In experiments on CdS (P63mc), the ionisation energy is 7.26 eV (photoemission) and the electron affinity is 4.5 eV (approximate value).
Task: estimate the HSE06, as a correction to r2SCAN+rVV10 result for the hexagonal CdS(10$\bar{1}$0) surface (atoms: as cut).
Answer: HSE06-calculated ionization energy (IE) 5.78 eV and electron affinity χ calculated with HSE06 3.55 eV

Q: What does r2SCAN+rVV10 give for LiGaSe2 in P-4m2?
A: The B$_0$ is 45 GPa.

Task: estimate the r²SCAN result for Nb$_6$RhGa in Pm$\bar{3}$, #200.
Answer: volumetric mass density 8.86 g/cm3, energy above the lowest-energy combination of other phases 17 meV atom⁻¹, E$_{coh}$ per atom 6.15 eV per atom and DOS(E$_F$) 1.08 per eV per atom

Q: What does r2SCAN+U+rVV10 give for the (100) surface of AgV2O6 in P-1?
A: The surface energy σ is 0.39 J/m².

Task: estimate the r²SCAN result for CaFe$_3$Ni$_2$ in P6/mmm, #191.
Answer: ΔH$_f$ 0.06 eV per atom

Task: estimate the r²SCAN result for the ZnTiSiO$_5$(001) surface in Cc, #9.
Answer: surface energy σ 1.10 J/m²

Task: estimate the r²SCAN result for BiO$_2$ in Pbcn, #60.
Answer: volumetric mass density 9.15 g/cm3, energy above the lowest-energy combination of other phases 0 meV atom⁻¹ and E$_{coh}$ per atom 3.75 eV per atom

Task: estimate the r²SCAN result for RhPd$_3$Si$_2$ in Pmc2$_1$, #26.
Answer: shear modulus μ 55 GPa and tensile modulus 149 GPa

Q: What does r²SCAN give for the Sr$_{10}$As$_2$Se$_7$(12$\bar{1}$) surface in P$\bar{1}$, #2 (remark: perhaps lowered by a distortion)?
A: The surface energy σ is 0.68 J/m².

Q: What does HSE give for LiAgMgZn$_3$Al$_2$O$_8$ in P2, #3?
A: The calculated E$_g$ is 2.65 eV.

Task: estimate the r²SCAN result for BaY2O4 in Pnma.
Answer: ΔH$_f$ -3.58 eV per atom

Task: estimate the RPA on RPBE's orbitals, for r2SCAN's lowest face result for CuAl$_3$P$_2$Se$_2$ in P$\bar{4}$m2, #115.
Answer: surface energy γ (RPA) 0.35 J/m²

Q: What does r²SCAN give for W$_2$Ni$_{15}$GaSb$_2$ in R$\bar{3}$m, #166?
A: The shear modulus μ is 81 GPa and the tensile modulus is 216 GPa.

Task: estimate the r2SCAN+rVV10 result for Co$_3$Zn$_2$Ga$_3$ in C2/m, #12.
Answer: net magnetic moment μ 0.00 Bohr magnetons per atom

Q: What does r2SCAN, of the electrons alone, at long wavelengths give for Sr5LaAlHf3Ge2O18 in Cm?
A: The Δn is 0.012 and the index of refraction (n) is 2.017.

Task: estimate the r²SCAN result for WCrNi$_2$P$_4$ in Pmmn, #59.
Answer: V/N 13.1 Å³/atom

Q: What does HSE give for TlYTeSe in P6$_3$mc, #186?
A: The calculated E$_g$ is 1.47 eV.

Q: What does r²SCAN give for HgIn$_{32}$Sn$_8$S$_{31}$ in P1, #1?
A: The shear modulus μ is 18 GPa and the tensile modulus is 45 GPa.

Task: estimate the r2SCAN+U result for ZnFe$_7$O$_{12}$ in P$\bar{1}$, #2.
Answer: highest magnetic moment on any atom 3.89 Bohr magnetons, volume magnetization μ$_{0M}$ 0.23 T and lowest energy among non-FM spin configurations, referenced to FM -198.7 meV per magnetic atom

Q: What does r²SCAN give for Sr$_2$Mg$_2$As$_2$Se in R$\bar{3}$m, #166?
A: The B$_0$ is 50 GPa.

Task: estimate the DD-r2SCANH with spin-orbit coupling result for Na$_4$Cu$_2$SbP in Amm2, #38.
Answer: offset of the lowest direct gap above the band gap computed with DD-r²SCANH 0.15 eV

Task: estimate the r²SCAN result for Ba$_5$Au$_6$ in Cmmm, #65.
Answer: shear modulus μ 15 GPa and tensile modulus 39 GPa

Q: What does r²SCAN give for Zr9Ga2C6 in P2/m?
A: The V/N is 15.7 Å³/atom.

Q: What does derived from HSE06, and from the study of self-trapping (r2SCAN+rVV10, with the carrier's self-interaction removed), with any spin-orbit correction give for Mg$_2$Cd$_2$OF$_6$ in Fd$\bar{3}$m, #227?
A: The calculated bandgap with any SOC correction, minus the depth of the hole polaron level is 2.50 eV.